First-principles data

r2SCAN meta-GGA gives tetragonal CaAl$_2$O$_4$ (calcium monoaluminate) (I$\bar{4}$) a K$_0$ of 79 GPa.

r2SCAN+U predicts that monoclinic AgFeGe$_2$O$_6$ (C2/c) has a K$_0$ of 113 GPa.

r2SCAN meta-GGA predicts that orthorhombic CoHoSi (Pnma) has a K$_0$ of 102 GPa.

r2SCAN+U gives Zn5Ni2O9 (I41/acd) a K$_0$ of 168 GPa.

r2SCAN meta-GGA predicts that Hf6PtPb (Pm-3) has a K$_0$ of 128 GPa.

r2SCAN+rVV10 gives orthorhombic In$_2$Rb$_2$S$_3$Te (Fmm2) a K$_0$ of 25 GPa.

r2SCAN meta-GGA gives tetragonal CdMg$_2$Te$_3$ (P4$_2$/mmc) a K$_0$ of 30 GPa.

r2SCAN+rVV10 predicts that trigonal GeSb$_2$SnTe$_2$ (P3m1) has a K$_0$ of 33 GPa.

DFT (PBEsol) gives rhombohedral As$_4$Sn$_3$ (R$\bar{3}$m) a K$_0$ of 58 GPa.

r2SCAN meta-GGA gives pyrite-type MgSe$_2$ a K$_0$ of 55 GPa.

r2SCAN+U+rVV10 gives rhombohedral copper(I) ferrite a K$_0$ of 163 GPa. When CuFeO2 (R-3m) is measured, the bulk modulus is 148 GPa (powder, high-pressure X-ray diffraction).

DFT (PBEsol) predicts that Ta2Cr4Si5 (Ibam) has a K$_0$ of 234 GPa.

DFT (PBEsol) predicts that Y4N3 (I-43m) has a K$_0$ of 123 GPa.

r2SCAN+rVV10 gives rhombohedral MgS$_3$Te (R3c) a K$_0$ of 53 GPa.

r2SCAN meta-GGA predicts that orthorhombic S$_2$SbSc$_4$ (Cmcm) has a K$_0$ of 91 GPa.

DFT (PBEsol) predicts that monoclinic Cu$_7$Ge$_8$MgO$_{24}$ (P2/m) has a K$_0$ of 36 GPa.